Nb5Ni (space group Cmmm), biaxial ε∥ = -2%, (001) plane; DFT-PBEsol; density of states N(E) averaged over approximately EF ± 0.2 eV: 0.966 states/eV per atom; elastic strain energy: 11.41 meV atom⁻¹; average of the two in-plane principal stresses (tension taken as positive): -5.579 GPa
HfScAu8Zn2 (space group P-1), at 1.5 GPa; DFT (r2SCAN); density of states N(E) averaged over approximately EF ± 0.4 eV: 0.324 states/eV per atom
ZrNBr (space group Pmmn); r2SCAN+D3(BJ); volume: 21.5 Å3/atom [experiment: volume = 21.37 Å³/atom (diffraction)]
Li2Ga2S3Se (space group C2); DFT (r2SCAN) (remark: without LO-TO splitting); top zone-centre optical mode: 376 cm⁻¹